Simulation summary

rhombohedral Ag₂AuInPd (#160) by DFT (r2SCAN) -> V/N 17.9 Å^3/atom
MoGeSi (Pmc21) by DFT (PBEsol) -> V/N 14.7 Å^3/atom
orthorhombic PTiV (#62) by DFT (PBE) -> V/N 13.6 Å^3/atom
Er3Cr7BC (P63/mmc) by DFT (PBE) -> V/N 14.0 Å^3/atom
CaCu5-type Co₅Y by DFT (PBE) -> V/N 13.7 Å^3/atom [experiment: volume = 14.06 Å³/atom (diffraction)]
delta-Al₃Pd₂ (#164), +1.5% biaxial strain in the (11-20) plane by DFT (PBEsol) -> V/N 16.1 Å^3/atom
tetragonal HfO₄V (#115) by DFT (PBE) -> V/N 10.4 Å^3/atom
tetragonal HfO₆RuSr₂ (#123), -0.8% biaxial strain in the (100) plane by SevenNet-0 (machine-learned potential) -> V/N 13.3 Å^3/atom
CoNi4Si10 (Immm), -2% biaxial strain in the (100) plane by GFN1-xTB (tight binding) -> V/N 14.4 Å^3/atom
cubic FeTi (#221), at 2 GPa by MACE-MPA-0 (machine-learned potential) -> V/N 12.8 Å^3/atom [experiment: FeTi (Pm-3m) at ambient pressure: volume = 13.18 Å³/atom (diffraction)]
cubic In₂MnNa₃ (#227) by DFT (PBE) -> V/N 26.4 Å^3/atom
tetragonal CuNiRh (#107) by SevenNet-0 (machine-learned potential) -> V/N 12.4 Å^3/atom
orthorhombic Ga₄Mo (#71), at 2 GPa by PET-OMat-S (machine-learned potential) -> V/N 17.3 Å^3/atom
B2 AlRu (Pm-3m) by DFT (PBEsol) -> V/N 13.2 Å^3/atom [experiment: volume = 13.39 Å³/atom (diffraction)]
BaSrF2Cl2 (Imma), -0.5% uniaxial strain along [010] by DFT (PBE) -> V/N 22.2 Å^3/atom
rhombohedral Ba₂OTe (#166), -0.75% biaxial strain in the (11-20) plane by DFT (PBE) -> V/N 31.1 Å^3/atom [experiment: unstrained Ba2OTe (P4/nmm): volume = 31.49 Å³/atom (200 K, diffraction)]
tetragonal Tl2201 by DFT (PBE) -> V/N 16.5 Å^3/atom [experiment: Tl2Ba2CuO6 (Cmce): volume = 15.87 Å³/atom (diffraction)]
trigonal BiGaGe₂S₅ (#156) by rev-vdW-DF2 (remark: doubtful: it relaxed to a cell whose proportions differ from the given one's by over 8%) -> V/N 21.6 Å^3/atom
monoclinic Mo₃N₂V (#12) by DFT (LDA) -> V/N 11.3 Å^3/atom
tetragonal AlCoNiTi (#99) by DFT (PBE) -> V/N 12.7 Å^3/atom
tetragonal MgO₄Zn₃ (#121), -1.5% biaxial strain in the (001) plane by DFT (PBEsol) -> V/N 11.7 Å^3/atom
monoclinic Hf₃O₂Zr₃ (#5), +2% biaxial strain in the (001) plane by DFT (PBE) -> V/N 18.3 Å^3/atom
tetragonal BaGe₃In₄ (#123) by DFT (PBE) -> V/N 27.8 Å^3/atom
SbScS3 (R3c), at 0.5 GPa by MACE-MPA-0 (machine-learned potential) -> V/N 24.6 Å^3/atom
rhombohedral InN₄Y₃ (#166), -2.4% uniaxial strain along [0001] by DFT (PBEsol) -> V/N 13.6 Å^3/atom
hexagonal Au₂In (#194) by PET-OMAD-S (machine-learned potential) -> V/N 18.7 Å^3/atom
delafossite AgInO2 (R-3m) by DFT (r2SCAN) -> V/N 14.8 Å^3/atom [experiment: volume = 14.63 Å³/atom (diffraction)]
rhombohedral MoS₄Ta (#160) by PBE+D3(BJ) -> V/N 17.8 Å^3/atom
trigonal Ag₅Au₄Sn₃ (#156) by DFT (PBEsol) -> V/N 18.5 Å^3/atom
cubic strontium hafnate by DFT (PBEsol) -> V/N 13.8 Å^3/atom
AlBNP (P3m1), -2% biaxial strain in the (0001) plane by DFT (r2SCAN) -> V/N 11.1 Å^3/atom
monoclinic GaInSeTe (#8) by PBE+D3(BJ) -> V/N 29.4 Å^3/atom